DFT results

Stillinger-Weber (force field) predicts that Cd3S2Se in P3m1, No. 156 has an atomic volume of 25.8 Å³/atom.
PET-OMAD-S (machine-learned potential) predicts that SnO2 in C2 (-1% biaxial strain in the (001) plane) has an atomic volume of 26.4 Å³/atom. In experiments on unstrained SnO2 (P42/mnm), the volume is 11.97 Å³/atom (diffraction).
AM05 gives CoPdSi4 in R-3m, No. 166 (under uniaxial strain of -2% in the [0001] direction) an atomic volume of 13.9 Å³/atom.
Tersoff (force field) gives Ge7Si3 in R3m, No. 160 (external pressure of 1 GPa) an atomic volume of 21.5 Å³/atom.